First-principles data

With r²SCAN, we obtain for Mn9Be5Si13 (space group No. 107) (remark: the magnetic order is undecided) a maximum local magnetic moment of 0.16 μ_B, a magnetization of 0.03 T, an absolute value of the spin polarization at EF of 61 % and an energetic preference for ferromagnetism over the lowest-lying alternative ordering of 1 meV per magnetic atom.
With r2SCAN+rVV10, we obtain for AgFeSe2 (space group No. 7) a maximum local magnetic moment of 3.50 μ_B, a magnetization of 0.00 T, an absolute value of the spin polarization at EF of 0.0 % and an energetic preference for ferromagnetism over the lowest-lying alternative ordering of -188 meV per magnetic atom.
Calculations on MnSe (space group Cm) with r2SCAN+rVV10 yield a maximum local magnetic moment of 4.25 μ_B, a magnetization of 0.00 T and an energetic preference for ferromagnetism over the lowest-lying alternative ordering of -155.5 meV per magnetic atom.
With PBE+U, we obtain for Fe3O2Br5 (space group No. 44) a maximum local magnetic moment of 3.40 μ_B, a magnetization of 0.00 T and an energetic preference for ferromagnetism over the lowest-lying alternative ordering of -295 meV per magnetic atom.
Calculations on NaCuF4 (space group No. 4) with r2SCAN+rVV10 yield a maximum local magnetic moment of 1.14 μ_B, a magnetization of 0.00 T and an energetic preference for ferromagnetism over the lowest-lying alternative ordering of -127.8 meV per magnetic atom.
With r²SCAN, we obtain for Cs2CuS2 (space group No. 139) (remark: the magnetic order is undecided) a maximum local magnetic moment of 0.30 μ_B, a magnetization of 0.06 T, an absolute value of the spin polarization at EF of 100 % and an energetic preference for ferromagnetism over the lowest-lying alternative ordering of 0.0 meV per magnetic atom.
With r2SCAN+U+rVV10, we obtain for MnBr2 (space group R-3m) a maximum local magnetic moment of 4.57 μ_B, a magnetization of 0.00 T and an energetic preference for ferromagnetism over the lowest-lying alternative ordering of -1 meV per magnetic atom. As measured, MnBr2 (CdI2 type, P-3m1) has an ordered moment of 5 μB (for Mn).
Calculations on ordered W0.5Mo0.5F3 (space group No. 14) with r²SCAN yield a maximum local magnetic moment of 1.68 μ_B, a magnetization of 0.00 T and an energetic preference for ferromagnetism over the lowest-lying alternative ordering of -48 meV per magnetic atom.
Calculations on Na2WTcO6 (space group No. 11) with r2SCAN+rVV10 yield a maximum local magnetic moment of 1.34 μ_B, a magnetization of 0.00 T and an energetic preference for ferromagnetism over the lowest-lying alternative ordering of -270 meV per magnetic atom.
With r²SCAN, we obtain for SrLaN2 (space group No. 12) a maximum local magnetic moment of 0.08 μ_B, a magnetization of 0.00 T and an absolute value of the spin polarization at EF of 99 %.
With r²SCAN, we obtain for GdYAl2O6 (space group P21/m) a maximum local magnetic moment of 6.86 μ_B, a magnetization of 0.00 T and an energetic preference for ferromagnetism over the lowest-lying alternative ordering of -1 meV per magnetic atom.
With r²SCAN, we obtain for NiCN2 (space group P63/mmc) a maximum local magnetic moment of 1.48 μ_B, a magnetization of 0.00 T and an energetic preference for ferromagnetism over the lowest-lying alternative ordering of -154 meV per magnetic atom.
With r²SCAN, we obtain for Eu2Ta2O7Cl2 (space group No. 12) (remark: the magnetic order is undecided) a maximum local magnetic moment of 6.00 μ_B, a magnetization of 0.74 T and an energetic preference for ferromagnetism over the lowest-lying alternative ordering of 1 meV per magnetic atom.
With r²SCAN, we obtain for Mn2CoNiGe2 (space group No. 187) a maximum local magnetic moment of 3.62 μ_B, a magnetization of 0.00 T, an absolute value of the spin polarization at EF of 0.0 % and an energetic preference for ferromagnetism over the lowest-lying alternative ordering of -26 meV per magnetic atom.
Calculations on VReCl6 (space group No. 157) with r2SCAN+U+rVV10 yield a maximum local magnetic moment of 2.20 μ_B, a magnetization of 0.00 T and an energetic preference for ferromagnetism over the lowest-lying alternative ordering of -134 meV per magnetic atom.
Calculations on Ni2MnCl6 (space group No. 162) with r2SCAN+U (remark: the magnetic order is undecided) yield a maximum local magnetic moment of 4.49 μ_B, a magnetization of 0.00 T and an energetic preference for ferromagnetism over the lowest-lying alternative ordering of 0.0 meV per magnetic atom.
Calculations on Ca2Fe2O5 (space group No. 15) with r2SCAN+U yield a maximum local magnetic moment of 3.74 μ_B, a magnetization of 0.00 T and an energetic preference for ferromagnetism over the lowest-lying alternative ordering of -295.9 meV per magnetic atom. Experimentally, Ca2Fe2O5 (Pnma) has an ordered moment of 4.5 μB (for Fe, 4.2 K).
Calculations on Fe5Si3 (space group P63/mcm) with GGA-PBE yield a maximum local magnetic moment of 1.81 μ_B, a magnetization of 0.98 T, an absolute value of the spin polarization at EF of 37 % and an energetic preference for ferromagnetism over the lowest-lying alternative ordering of 2 meV per magnetic atom. When it is measured, the ordered moment is 1.55 μB (D8_8 (Mn5Si3 type), for Fe, 0 K, 6g site) and the saturation magnetisation is 0.75 T.
With PBE+U, we obtain for Ag5Zn2Fe3O10 (space group C2/m) a maximum local magnetic moment of 3.82 μ_B, a magnetization of 0.18 T, an absolute value of the spin polarization at EF of 28 % and an energetic preference for ferromagnetism over the lowest-lying alternative ordering of -15 meV per magnetic atom.
Calculations on Cs2NiF4 (space group I4/mmm) with r²SCAN yield a maximum local magnetic moment of 1.69 μ_B, a magnetization of 0.00 T and an energetic preference for ferromagnetism over the lowest-lying alternative ordering of -60.1 meV per magnetic atom.
With r²SCAN, we obtain for LaMnFeSi2 (space group No. 119) a maximum local magnetic moment of 3.31 μ_B, a magnetization of 0.00 T, an absolute value of the spin polarization at EF of 0.0 % and an energetic preference for ferromagnetism over the lowest-lying alternative ordering of -80 meV per magnetic atom.
With r²SCAN, we obtain for EuTiO3(OH) (space group No. 12) (remark: the magnetic order is undecided) a maximum local magnetic moment of 5.94 μ_B, a magnetization of 0.82 T and an energetic preference for ferromagnetism over the lowest-lying alternative ordering of 0.0 meV per magnetic atom.
Calculations on NiSc2TiO6 (space group No. 146) with GGA-PBE yield a maximum local magnetic moment of 1.53 μ_B, a magnetization of 0.00 T and an energetic preference for ferromagnetism over the lowest-lying alternative ordering of -4 meV per magnetic atom.
Calculations on TlBa4Cu3O8 (space group I4/mmm) with r²SCAN yield a maximum local magnetic moment of 0.41 μ_B, a magnetization of 0.00 T and an energetic preference for ferromagnetism over the lowest-lying alternative ordering of -30.4 meV per magnetic atom.
Calculations on RaMn2ThO6 (space group No. 123) with r²SCAN yield a maximum local magnetic moment of 3.35 μ_B, a magnetization of 0.75 T, an absolute value of the spin polarization at EF of 100 % and an energetic preference for ferromagnetism over the lowest-lying alternative ordering of 9 meV per magnetic atom.
With r²SCAN, we obtain for K2Na3V5O10 (space group No. 166) a maximum local magnetic moment of 1.48 μ_B, a magnetization of 0.00 T and an energetic preference for ferromagnetism over the lowest-lying alternative ordering of -15 meV per magnetic atom.
Calculations on LiVTc2O6 (space group No. 58) with r2SCAN+U yield a maximum local magnetic moment of 1.55 μ_B, a magnetization of 0.00 T and an energetic preference for ferromagnetism over the lowest-lying alternative ordering of -242 meV per magnetic atom.
With GGA-PBE, we obtain for FeCr2Te4 (space group No. 12) a maximum local magnetic moment of 2.82 μ_B, a magnetization of 0.00 T, an absolute value of the spin polarization at EF of 0.0 % and an energetic preference for ferromagnetism over the lowest-lying alternative ordering of -17 meV per magnetic atom.
Calculations on CoVO3 (space group No. 63) with r2SCAN+U yield a maximum local magnetic moment of 2.52 μ_B, a magnetization of 0.66 T and an energetic preference for ferromagnetism over the lowest-lying alternative ordering of 7 meV per magnetic atom.
Calculations on MnFe2O4 (space group No. 2) with r2SCAN+U yield a maximum local magnetic moment of 4.10 μ_B, a magnetization of 0.61 T and an energetic preference for ferromagnetism over the lowest-lying alternative ordering of -205 meV per magnetic atom. Measurements on MnFe2O4 (spinel, Fd-3m) find an ordered moment of 4.6 μB (for Mn, 4.2 K, tetrahedral A site, neutron diffraction) and a saturation magnetisation of 0.52 T.
Calculations on Mn2O3 (space group No. 87) with r²SCAN yield a maximum local magnetic moment of 3.68 μ_B, a magnetization of 0.00 T and an energetic preference for ferromagnetism over the lowest-lying alternative ordering of -36 meV per magnetic atom. As measured, Mn2O3 (Pbca) has an ordered moment of 4.2 μB (for Mn, 2 K, neutron powder diffraction).
With r²SCAN, we obtain for Sr2MnMoO6 (space group No. 139) a maximum local magnetic moment of 3.18 μ_B, a magnetization of 0.31 T, an absolute value of the spin polarization at EF of 74 % and an energetic preference for ferromagnetism over the lowest-lying alternative ordering of 59 meV per magnetic atom. In experiments on Sr2MnMoO6 (P21/c), the ordered moment is 4.17 μB (for Mn, 1.8 K, neutron powder diffraction).